Q: What does DFT-r2SCAN give for the (11-22) facet of Hf3MnFe8 (P3m1)?
A: The specific surface energy is 2.46 J m-2.

Q: What does DFT-r2SCAN give for Y4RuCd (F-43m)?
A: The ΔEf is -0.33 eV/atom.

Task: estimate the r2SCAN (on a learned potential's structures, which DFT didn't relax again where its forces were small, with any size correction from that potential's own relaxations) result for Ca2Ti3O8 (C2/m).
Answer: activation energy for oxygen migration by the vacancy mechanism along the most favourable path 0.74 eV

Task: estimate the derived from a search for surface states (r2SCAN) result for LuInO3 (Ibca).
Answer: semilocal Eg(surface)/Eg(bulk) 87 %

Q: What does RPBE give for the (110) facet of PtBiSb (P2_13) (remark: perhaps lowered by a distortion)?
A: The specific surface energy is 0.55 J m-2.

Experimentally, B6P (R-3m) has a bulk modulus of 192 GPa (rhombohedral, alpha-boron related, powder, 300 K, synchrotron X-ray diffraction in diamond anvil cell).
Task: estimate the AFQMC on the volume (with the RPA's size correction) result for B6P (R-3m).
Answer: volume from auxiliary-field quantum Monte Carlo 8.70 Å^3/atom, auxiliary-field quantum Monte Carlo correction to the volume 0.1 % and auxiliary-field QMC bulk modulus B 209 GPa

Task: estimate the DFT-r2SCAN result for BaPdGe2 (Cmcm).
Answer: ΔEf -0.65 eV/atom

Q: What does r2SCAN+rVV10 give for MnFeCo6 (Amm2)?
A: The shear modulus of elasticity is 110 GPa and the Young's modulus E is 278 GPa.

Q: What does DFT-r2SCAN give for Fe3GaSi2 (P212121)?
A: The atomic volume is 11.6 Å^3/atom.

Q: What does r2SCAN+rVV10 give for the (001) facet of BaCaSb3 (Pnna)?
A: The work function is 3.49 eV.

Task: estimate the PBE0 result for Ag7CuAu8F32 (I422).
Answer: atomic volume 15.5 Å^3/atom

Q: What does DFT-r2SCAN give for VS4I (C2/c)?
A: The atomic volume is 29.8 Å^3/atom.